Calculated properties

According to DFT (PBEsol), InGa5TlSb7 (R3m) has a volume per atom of 30.5 Å³ per atom.

At the r2SCAN meta-GGA level, monoclinic Ga7Sc4Si (Cm, #8) shows a calculated E_g of 0.00 eV.

According to DFT (PBEsol), monoclinic InTl2RbBr4 (P2/m, #10) (remark: doubtful) has a harmonic mean of the directional hole effective masses of 0.328 mₑ.

At the r2SCAN meta-GGA level, rhombohedral Hf2BiNaO6 (R3, #146) shows an electron effective mass of 0.58 mₑ.

At the r2SCAN meta-GGA level, tetragonal RhMnHf2 (P4/mmm, #123) (+1.6% uniaxial deformation along [110]) shows a lattice parameter a of 3.206 Å, a cell length c of 6.374 Å, a mass density of 13.05 g/cm³, an average nearest-neighbor distance of 2.729 Å, a shortest Mn–X distance (X in the first shell) of 2.707 Å and a distance from manganese to the furthest atom in its first coordination sphere of 2.750 Å.

According to DFT (PBEsol), trigonal RuW3NbC5 (P3m1, #156) has a formation energy from the elements of -0.09 eV atom⁻¹.

According to r2SCAN meta-GGA, beta-silver aluminum oxide (sheared by +2.4% between the [001] and [010] axes) has an average nearest-neighbor distance of 1.904 Å, a shortest Ag–X distance (X in the first shell) of 2.334 Å and a distance from silver to the furthest atom in its first coordination sphere of 2.502 Å.

At the r2SCAN meta-GGA level, Al2NP (P3m1) (+0.8% biaxial strain in the (11-20) plane) shows a lowest optical-branch frequency at the BZ center (negative for an imaginary mode) of 160.9 cm-1.

According to PET-OMAD-S (machine-learned potential), trigonal TiSc2SrO6 (P-3m1, #164) has a volume per atom of 12.8 Å³ per atom.

According to DFT-LDA, orthorhombic TaZrZn (Cmme, #67) (fixed MgZrTa cell) has a density of states within about 0.2 eV of the Fermi energy of 1.093 states/eV per atom.

At the DFT (PBEsol) level, tetragonal ZnHg2Be2S5 (I-4m2, #119) (-3.6% uniaxial deformation along [110]) shows a strain-induced change in total energy of 4.291 meV atom⁻¹ and a uniaxial tensile stress (negative in compression) of -1.920 GPa.

At the r2SCAN meta-GGA level, orthorhombic HgZn3SSe2Te (Pmm2, #25) shows a volume per atom of 24.9 Å³ per atom.

According to rev-vdW-DF2, tetragonal PtNb7 (P4/mmm, #123) (remark: without LO-TO splitting) has an ω_max(Γ) of 244 cm-1.

According to r2SCAN meta-GGA, tetragonal MgCu2GeSe4 (I-42m, #121) (fixed Cu2CdGeSe4 cell) has an average nearest-neighbor distance of 2.443 Å and an average distance from the Mg site to its 4 nearest neighbors of 2.613 Å.

At the r2SCAN meta-GGA level, MgTiCuZn (F-43m) (at 15 GPa) shows a density of states within about 0.2 eV of the Fermi energy of 0.455 states/eV per atom and a ⟨v_F⟩ of 4.697 10⁵ m/s.

At the DFT (PBEsol) level, tetragonal RhRu3Mo2Si2 (I4mm, #107) shows a formation energy from the elements of -0.45 eV atom⁻¹.

According to BLYP, monoclinic SnGe4Se2Te3 (Cm, #8) (remark: doubtful: it includes the strain energy of another functional's geometry) has a formation energy from the elements of -0.05 eV atom⁻¹.

At the RPA@r²SCAN level, tetragonal Nb2PbBaN2O4 (I4mm, #107) shows a formation energy from the elements of -2.01 eV atom⁻¹.

At the r2SCAN meta-GGA level, triclinic NiScF6 (P-1, #2) (fixed ScPtF6 cell) shows a net magnetic moment μ of 0.38 μB per atom.

In the lab, K3BP2 (C2/c) shows a volume of 29.20 Å³/atom (diffraction). According to r²SCAN+D3(BJ)-ATM, K3BP2 (C2/c) has a volume per atom of 28.3 Å³ per atom.

At the r2SCAN meta-GGA level, tetragonal MnV2 (I4/mmm, #139) shows a volume per atom of 12.1 Å³ per atom.

According to r²SCAN+rVV10, trigonal PbSnGe2Te6 (P312, #149) has a lowest optical-branch frequency at the BZ center (negative for an imaginary mode) of 25.72 cm-1.

According to PET-MAD-S 1.6 (machine-learned potential), rhombohedral GaInAsSb (R3m, #160) has a lowest optical-branch frequency at the BZ center (negative for an imaginary mode) of 33.77 cm-1.

According to DFT (PBEsol), cubic strontium iron niobate (Fm-3m, #225) (remark: not the ground state; doubtful: two programs disagree under PBEsol) has a volume per atom of 12.2 Å³ per atom.

In the lab, unstrained ZnS (2H, P63mc) shows a band gap of 3.91 eV (2 K, gap at Gamma). According to DFT (PBEsol), wurtzite zinc sulphide (+2% (10-10) biaxial strain) has a calculated minimum direct band gap of 1.910 eV.

At the optB88-vdW level, trigonal Cu4SSeTe2 (P3m1, #156) shows a calculated E_g of 0.00 eV.

At the HSE06 hybrid DFT level, LiZrSe2 (P-3m1) (+0.75% uniaxial strain along [0001]) shows a calculated E_g of 0.00 eV.

At the MACE-MPA-0+D3(BJ) (machine-learned potential) level, monoclinic NbTaK2O6 (Cm, #8) shows a formation energy from the elements of -2.77 eV atom⁻¹.

According to SCAN, trigonal SnAlO3 (P-31m, #162) has a harmonic mean of the directional hole effective masses of 0.522 mₑ.

According to DFT-LDA, orthorhombic HfCdZnO4 (Amm2, #38) has an electron effective mass of 0.27 mₑ.

According to r2SCAN meta-GGA, tetragonal Sn4PbSeTe4 (I4/mmm, #139) has a formation energy from the elements of -0.34 eV atom⁻¹.

According to DFT-LDA, orthorhombic SnHgAg2S2Se2 (Fmm2, #42) (+1.2% (001) biaxial strain) has a volume per atom of 25.0 Å³ per atom.